Benchmark for defect chalcopyrite CdGa2Se4

### Band gap
| source | value | notes |
|---|---|---|
| PBE0 | 3.08 eV | calculated |
| r2SCANh | 2.50 eV | calculated |
| GW (G0W0@r2SCAN) | 2.79 eV | calculated |
| revTPSS | 1.50 eV | calculated |
| PBE0@PBE | 2.97 eV | calculated |
| r²SCAN | 1.95 eV | calculated |
| HSE | 2.42 eV | calculated |
| rSCAN | 1.77 eV | calculated |
| G0W0 with spin-orbit coupling | 2.63 eV | calculated |
| DD-r2SCANH with spin-orbit coupling | 2.67 eV | calculated |
| PBE+D3(BJ) | 1.46 eV | calculated |
| mBJ | 2.55 eV | calculated |
| LDA | 1.27 eV | calculated |
| TASK | 2.79 eV | calculated |
| expt. | 2.43 eV | single crystal, photoelectric measurements |
| expt. | 2.47 eV | powder, 295 K, diffuse reflectance |

### Lattice constant c
| source | value | notes |
|---|---|---|
| r²SCAN | 10.81 Å | calculated |
| GGA-PBEsol | 10.78 Å | calculated |
| GGA-PBE | 10.98 Å | calculated |
| expt. | 10.756 Å | structure refinement |
| expt. | 10.73 Å | defect chalcopyrite, 298 K |

### Highest zone-center phonon (calculated without LO-TO splitting)
| source | value | notes |
|---|---|---|
| GGA-PBE | 238.9 cm⁻¹ | calculated |
| r²SCAN | 252.2 cm⁻¹ | calculated |
| GGA-PBEsol | 253.4 cm⁻¹ | calculated |
| r2SCAN+rVV10 | 259 cm⁻¹ | calculated |
| PET-OMAD-S (machine-learned potential) | 249 cm⁻¹ | calculated |
| PET-OMat-S (machine-learned potential) | 238.1 cm⁻¹ | calculated |
| expt. | 257 cm⁻¹ | single crystal, room-temperature Raman |

### Volume
| source | value | notes |
|---|---|---|
| PBEsol+D3 | 24.42 Å³/atom | calculated |
| HSEsol | 25.22 Å³/atom | calculated |
| PET-MAD-S 1.6 (machine-learned potential) | 26.1 Å³/atom | calculated |
| GGA-PBE | 27.01 Å³/atom | calculated |
| GGA-PBEsol | 25.27 Å³/atom | calculated |
| SevenNet-l3i5 (machine-learned potential) | 27.18 Å³/atom | calculated |
| r2SCANh | 25.98 Å³/atom | calculated |
| WC | 25.29 Å³/atom | calculated |
| r2SCAN+rVV10 | 25.51 Å³/atom | calculated |
| HSE | 26.36 Å³/atom | calculated |
| r²SCAN | 26.1 Å³/atom | calculated |
| revPBE | 28.41 Å³/atom | calculated |
| MACE-MPA-0 (machine-learned potential) | 27.28 Å³/atom | calculated |
| LDA | 24.55 Å³/atom | calculated |
| expt. | 25.28 Å³/atom | diffraction |

### Direct gap
| source | value | notes |
|---|---|---|
| LDA | 1.27 eV | calculated |
| rSCAN | 1.93 eV | calculated |
| GLLB-SC | 2.52 eV | calculated |
| PW91 | 1.32 eV | calculated |
| PBEsol+D3(BJ) | 1.38 eV | calculated |
| GGA-PBEsol | 1.36 eV | calculated |
| GGA-PBE | 1.33 eV | calculated |
| HSE | 2.42 eV | calculated |
| PBE0 | 3.08 eV | calculated |
| mBJ | 2.55 eV | calculated |
| GW (G0W0@r2SCAN) | 2.80 eV | calculated |
| r²SCAN | 1.93 eV | calculated |
| HSEsol | 2.37 eV | calculated |
| PBE+U | 1.46 eV | calculated |
| expt. | 2.5 eV | smallest direct gap, photoconductivity |
| expt. | 2.32 eV | smallest direct gap, thiogallate, 300 K, allowed transition, optical |
| expt. | 2.41 eV | smallest direct gap, optical absorption |
| expt. | 2.43 eV | smallest direct gap, direct, optical absorption |

### Lattice constant a
| source | value | notes |
|---|---|---|
| GGA-PBE | 5.869 Å | calculated |
| r²SCAN | 5.814 Å | calculated |
| GGA-PBEsol | 5.728 Å | calculated |
| expt. | 5.743 Å | diffraction |

### Bulk modulus
| source | value | notes |
|---|---|---|
| r²SCAN | 38 GPa | calculated |
| PET-OMAD-S (machine-learned potential) | 35.41 GPa | calculated |
| PBE+D3 | 37.14 GPa | calculated |
| r2SCAN+rVV10 | 41 GPa | calculated |
| GGA-PBE | 31.72 GPa | calculated |
| MACE-MPA-0 (machine-learned potential) | 32.03 GPa | calculated |
| GGA-PBEsol | 36.44 GPa | calculated |
| expt. | 41.5 GPa | experimental value quoted from Grzechnik et al. |
| expt. | 42 GPa | defect chalcopyrite, high-pressure X-ray diffraction |

### Density
| source | value | notes |
|---|---|---|
| GGA-PBE | 4.988 g/cm³ | calculated |
| GGA-PBEsol | 5.33 g/cm³ | calculated |
| HSE06+D3 | 5.45 g/cm³ | calculated |
| HSEsol | 5.34 g/cm³ | calculated |
| optB86b-vdW | 5.22 g/cm³ | calculated |
| HSE | 5.11 g/cm³ | calculated |
| r2SCAN+rVV10 | 5.28 g/cm³ | calculated |
| r2SCANh | 5.18 g/cm³ | calculated |
| r²SCAN | 5.16 g/cm³ | calculated |
| r2SCAN+D4 | 5.26 g/cm³ | calculated |
| expt. | 5.32 g/cm³ | defect chalcopyrite |
| expt. | 5.326 g/cm³ | X-ray diffraction |

### Static dielectric constant
| source | value | notes |
|---|---|---|
| r2SCAN+rVV10 | 9.8 | calculated |
| GGA-PBEsol | 10.96 | calculated |
| r²SCAN | 9.839 | calculated |
| r2SCAN and r2SCAN+rVV10 | 9.8 | calculated |
| GGA-PBE | 11.07 | calculated |
| expt. | 9.7 | in the basal plane |
| expt. | 8.2 | along c |

### Electronic dielectric constant
| source | value | notes |
|---|---|---|
| r2SCAN and r2SCAN+rVV10 | 6.62 | calculated |
| GGA-PBE | 7.441 | calculated |
| HSE | 6.36 | calculated |
| r²SCAN | 6.62 | calculated |
| r2SCAN+rVV10 and r2SCAN | 6.62 | calculated |
| r2SCAN+rVV10 with independent particles and r2SCAN+rVV10's gap | 7.1 | calculated |
| r2SCAN, on the structure from HSEsol | 6.6 | calculated |
| r2SCAN+rVV10 shifted to the HSE06 gap | 6.59 | calculated |
| GGA-PBEsol | 7.791 | calculated |
| expt. | 6.7 | in the basal plane |
| expt. | 6.2 | along c |